{"formula": "trigonal Nb3TeI7", "sg": "P3m1", "case": "+1.6% uniaxial strain along [11-20]", "xc": "r2SCANh", "calculated smallest direct gap [eV]": 1.172}
{"formula": "monoclinic Ge2H2Cl4", "sg": "P21/c", "xc": "evGW0@r2SCAN", "calculated smallest direct gap [eV]": 7.375}
{"formula": "monoclinic Ga4As3F3", "sg": "Cm", "xc": "HSE06@PBE", "calculated smallest direct gap [eV]": 1.640}
{"formula": "SrTa2O6", "sg": "C2/m", "case": "+0.5% biaxial strain in the (100) plane", "measured": "unstrained SrTa2O6 (orthorhombic, Pnma): band gap = 4.4 eV", "xc": "HSE06", "calculated smallest direct gap [eV]": 5.729, "hole mass (harmonic mean over directions) [m_e]": 1.251, "energy relative to the unstrained cell [meV/atom]": 0.367, "mean in-plane stress, positive in tension [GPa]": 0.999}
{"formula": "COS", "sg": "R3m", "xc": "rVV10", "calculated smallest direct gap [eV]": 4.597}
{"formula": "triclinic C26H18Se2", "sg": "P-1", "xc": "HSE06+D3(BJ)", "calculated smallest direct gap [eV]": 2.687}
{"formula": "orthorhombic C5H5NO3", "sg": "Pnma", "case": "at 2 GPa", "xc": "rev-vdW-DF2", "calculated smallest direct gap [eV]": 3.682}
{"formula": "orthorhombic PTeF3", "sg": "Pmn21", "case": "at 8 GPa", "xc": "r2SCAN+D3(BJ)", "calculated smallest direct gap [eV]": 2.407}
{"formula": "orthorhombic Ag3PS4 (silver tetrathiophosphate)", "sg": "Pmn21", "measured": "band gap = 2.43 eV (powder, diffuse reflectance)", "xc": "HSE06", "calculated smallest direct gap [eV]": 2.283}
{"formula": "monoclinic CsIBr6", "sg": "C2/m", "xc": "HSE06", "remark": "doubtful: it relaxed to a cell whose proportions differ from the given one's by over 8%", "calculated smallest direct gap [eV]": 2.384, "energy relative to the P-1 structure [meV/atom]": 26.88}
{"formula": "Pb6H18F2N2Pd", "sg": "C2/m", "xc": "r2SCANh", "calculated smallest direct gap [eV]": 2.464}
{"formula": "triclinic C7H7NO3S", "sg": "P-1", "xc": "HSE06+D3", "calculated smallest direct gap [eV]": 3.064}
{"formula": "tetragonal Cd2SSe", "sg": "P4/mmm", "xc": "HSEsol", "calculated smallest direct gap [eV]": 1.354}
{"formula": "trigonal Be7HgS5Se3", "sg": "P3m1", "xc": "HSE06", "calculated smallest direct gap [eV]": 2.076, "hole mass (harmonic mean over directions) [m_e]": 0.711, "median energy of the optical transitions [eV]": 7.898}
{"formula": "tetragonal Zr3Ba4O10", "sg": "I4/mmm", "case": "at 12 GPa", "xc": "HSE06", "calculated smallest direct gap [eV]": 4.953}
{"formula": "MgZn7S7Se", "sg": "P3m1", "case": "on the lattice of CdZn7S7Se", "xc": "HSE06", "calculated smallest direct gap [eV]": 2.866, "median energy of the optical transitions [eV]": 7.377}